How well do first-principles methods describe C6H13Cl2NO2PtS (P-1)?

Volume. Calculations give 10.66 Å³/atom with r2SCAN+rVV10. Measurements give 11.41 Å³/atom (296 K, diffraction).